DFT results

RPBE gives orthorhombic molybdenum gallium silicide (MoGaSi) (space group Fdd2, No. 43) (remark: −1.72 eV on another face) a CO adsorption energy (RPBE) of -1.41 eV.

HSE06 predicts that tetragonal magnesium zinc gallium telluride (MgZnGa₄Te₈) (space group P4̄, No. 81) has a theoretical VBM–CBM gap of 1.98 eV.

GGA-PBEsol predicts that K3Au (space group Cmcm) (compare: mixture) has a PBEsol band gap of 0.00 eV.

r²SCAN gives Ba4Zr27InPb4 (space group P4/mmm) a G-modulus of 25 GPa and a modulus of elasticity in tension of 64 GPa.

r²SCAN+rVV10 gives ScNbBi2 (space group Pmma) a crystallographic density Dx of 8.92 g/cc, an atomization energy per atom of 4.28 eV atom⁻¹ and a DOS at EF of 0.38 per eV per atom.

r²SCAN predicts that the (4 0 1̄) face of monoclinic tantalum arsenide (TaAs₂) (space group C2/m, No. 12) (remark: perhaps lowered by a distortion) has a surface energy σ of 1.43 J m⁻².

r²SCAN gives In3AlO6 (space group R-3) an enthalpy of formation of -2.19 eV atom⁻¹.

HSE06 gives orthorhombic lead tin selenide (PbSnSe₂) (space group Amm2, No. 38) a theoretical VBM–CBM gap of 0.84 eV.

r²SCAN gives hexagonal intermetallic ScCo₂ (space group P6₃/mmc, No. 194) an enthalpy of formation of -0.27 eV atom⁻¹. As measured, ScCo2 (Fd-3m) has a formation enthalpy of -97.49 kJ/mol (powder, direct synthesis calorimetry).

an optimally tuned hybrid with spin-orbit coupling gives Bi2O3 (space group P-421c) a theoretical VBM–CBM gap of 2.69 eV. Measurements on it find a band gap of 2.58 eV (β, indirect).

r²SCAN gives tetragonal titanium niobium sulfide (TiNb₄S₄) (space group I4/m, No. 87) a theoretical VBM–CBM gap of 0.00 eV.

r²SCAN gives hexagonal hafnium tantalum zinc carbide (HfTa₂ZnC₂) (space group P6₃/mmc, No. 194) a G-modulus of 129 GPa and a modulus of elasticity in tension of 318 GPa.

r²SCAN gives Os2GaAl3 (space group Amm2) an enthalpy of formation of -0.52 eV atom⁻¹.

r²SCANh predicts that orthorhombic RbSr₃Cu₁₁AuO₁₆ (space group Imm2, No. 44) has a crystallographic density Dx of 5.55 g/cc and an energy relative to the most stable decomposition products of 53 meV atom⁻¹.

r²SCAN+rVV10 gives cubic Cs₂GeF₆ (space group Fm3̄m, No. 225) an energy gain upon hole self-trapping of 1.66 eV and a self-trapped hole level depth of 4.24 eV.

r²SCAN+rVV10 predicts that tetragonal HfZrGe₂SbTe (space group P4/nmm, No. 129) has a bulk modulus B0 of 65 GPa.

r²SCANh predicts that monoclinic sodium bismuth sulfide (NaBiS₂) (space group C2/c, No. 15) has an enthalpy of formation of -0.86 eV atom⁻¹.

r²SCAN predicts that hexagonal tantalum carbide (Ta₈C₅) (space group P6₃mc, No. 186) has a G-modulus of 142 GPa and a modulus of elasticity in tension of 364 GPa.

r²SCAN+rVV10 gives AsS3 (space group P4132) an atomic volume of 38.0 Å^3/atom.

RPBE gives the (101̄0) face of hexagonal intermetallic PrNi₅ (space group P6/mmm, No. 191) a DFT (RPBE) adsorption energy for C* of 1.45 eV, a DFT (RPBE) adsorption energy for O* of -1.38 eV and a DFT-RPBE ΔΔE_ads(C − O) of 2.84 eV.

BEEF-vdW, on RPBE's structures gives the (011) surface of MnP-type PtGe (space group Pnma) (slab: large) a BEEF-vdW hydrogen adsorption energy E_ads of 0.01 eV, an E_ads of CO (BEEF-vdW) of -0.47 eV and a ΔE_H* − ΔE_CO* (BEEF-vdW) of 0.48 eV.

r²SCAN gives FeSi-type OsSi (space group P213) a G-modulus of 88 GPa and a modulus of elasticity in tension of 234 GPa.

r²SCAN predicts that monoclinic iridium tungsten oxide (IrWO₆) (space group P2₁/c, No. 14) has an atomic volume of 12.8 Å^3/atom.

r²SCAN+rVV10 gives trigonal Ca₂SeS (space group P3m1, No. 156) an atomic volume of 24.4 Å^3/atom.